We ran DFT-r2SCAN on the (001) surface of Cr8MnNi3 (space group C2/m) and found that its electron work function is 4.20 eV.
When the (0001) surface of Hf4GaSn2N2 (space group P-6m2) is calculated with DFT-r2SCAN, the surface energy per unit area is 0.33 J m⁻².
When Cd6Te5S (space group P3m1) (start: r²SCAN) is calculated with GW (G0W0@r2SCAN), the calculated band gap Eg is 1.40 eV.
We ran DFT-r2SCAN on the (10-12) surface of SrPdAs (space group P63/mmc) and found that its r2SCAN molecular adsorption energy of H2 is -0.18 eV.
We ran DFT-r2SCAN on the (021) surface of LuY4Co4Al3 (space group Pmc21) and found that its surface energy per unit area is 1.16 J m⁻².
When the (100) surface of ZrRhGe (space group F-43m) is calculated with DFT-r2SCAN, the electron work function is 3.70 eV.
When Ba8Hf6O19 (space group P4/mmm) is calculated with r2SCAN, for its lowest face, the surface energy γ is 0.36 J m⁻².
We ran the study of a defect in HSE06 (with r2SCAN+rVV10's lattice and size correction) on interstitial H in Zn3BeTe4 (space group P-43m) and found that its donor level below the CBM (HSE06) is 1.83 eV, its acceptor transition level of the defect above the valence band maximum (HSE06) is 0.93 eV, its deepest defect level from the nearest band edge (HSE06) is 0.93 eV and its HSE06 ΔE_form(H_i, q = +1) at the top of the valence band with the chemical potential taken from H2 gas is 1.34 eV.
We ran r2SCAN+rVV10 on Cs4CdAs14 (space group C2) and found that its E_f is -0.33 eV atom⁻¹.
When Sc3Te3Se (space group I4132) is calculated with r2SCAN+rVV10, the V/N is 26.3 Å3/atom.
When spinel zinc aluminum sulfide is calculated with a hybrid's calculation of manganese's light (HSE06 ΔSCF on r2SCAN+U's structure, scaled to measurement), the Mn²⁺ emission energy is 2.1 eV.
We ran DFT-r2SCAN on the (111) surface of Na2O2 (space group Cmce) and found that its surface energy per unit area is 0.44 J m⁻².
When Ag4Au2In3Ga3O12 (space group C2/m) is calculated with DFT-HSE06, the calculated band gap Eg is 1.40 eV.
We ran r2SCAN+rVV10 on LiV2Mo2O8(AsO4) (space group P21/c) and found that its modulus of elasticity in shear is 32 GPa and its Young's modulus (Y) is 74 GPa.
We ran DFT-r2SCAN on LaNiO3 (space group P21/m) and found that its V/N is 11.8 Å3/atom. Experiment gives LaNiO3 (R-3c) a volume of 11.25 Å³/atom (diffraction).
We ran DFT-HSE06 on Cs2GaAlTe4 (space group C2/c) and found that its calculated lowest direct bandgap is 2.41 eV and its calculated band gap with SOC is 2.27 eV.
We ran HSE06+D3 on CuHgTeBr (space group Pmma) and found that its V/N is 27.2 Å3/atom.
We ran DFT-r2SCAN on MgZr3N4 (space group I4/mmm) and found that its K0 is 242 GPa.
We ran r2SCAN+U on CsLiCu2Si4O12 (space group C2/m) and found that its mean specific surface energy of the Wulff polyhedron is 0.58 J m⁻², its relative area of the most exposed facet family in the Wulff construction is 66 % and its degree of elongation of the equilibrium particle shape is 1.15.
When B incorporated on the Si sublattice (B_Si) in Ca12Ga8Al3Si12AsN36 (space group P1) is calculated with derived from HSE06, and from the study of a defect (r2SCAN, against HSE06's band edges), the impurity acceptor level depth, measured from the closest band edge is 1.55 eV.
We ran the study of a defect (r2SCAN, against HSE06's band edges, with one trapped carrier's self-interaction removed) on Na incorporated on the Sr sublattice (Na_Sr) in Sr3PtTi2O9 (space group P-3c1) and found that its ΔEf of the defect at midgap under optimal growth conditions for its formation is 0.59 eV.
When FeAl (space group P4/mmm) is calculated with DFT-r2SCAN, the K0 is 110 GPa. Experiment gives FeAl (Pm-3m) a bulk modulus of 152 GPa.
When Sr15PdSn8O32 (space group Pm) is calculated with DFT-r2SCAN, the calculated band gap Eg is 2.05 eV.
When Cs4TeO5 (space group C2) is calculated with DFT-r2SCAN, the calculated lowest direct bandgap is 2.83 eV.
When Hg(NH2)Cl (space group Pmma) is calculated with G0W0@r2SCAN, the bandgap calculated with G0W0 is 4.76 eV.
When NaZr2TaC2O2 (space group R-3m) is calculated with DFT-r2SCAN, the K0 is 168 GPa.
We ran DFT-r2SCAN on hcp elemental iron and found that its largest atomic magnetic moment is 2.87 μ_B, its μ0M is 2.65 T, its unsigned degree of spin polarisation at EF is 74 % and its energetic preference for ferromagnetism over the lowest-lying alternative ordering is 110 meV per magnetic atom. Experimentally, Fe (fcc, Fm-3m) has an ordered moment of 0.7 μB (for Fe, metastable fcc phase). Experimentally, Fe (α, Im-3m) has a saturation magnetisation of 2.16 T.
We ran DFT-HSE06 on CdZnGe2O6 (space group C2/c) and found that its calculated lowest direct bandgap is 3.61 eV and its calculated band gap with SOC is 3.51 eV.
When K6FeW2O12 (space group C2/m) is calculated with r2SCANh, the net magnetization is 0.00 μB/atom.
When the (001) surface of Sr4NiFeGe2O12 (space group P4/mmm) is calculated with DFT-r2SCAN, the surface energy per unit area is 1.12 J m⁻².
We ran DFT-HSE06 on BaGe(BO3)2 (space group R-3) and found that its calculated lowest direct bandgap is 6.41 eV.
We ran DFT-r2SCAN on Sr3Cd3Si4O14 (space group P1) and found that its net magnetization is 0.00 μB/atom.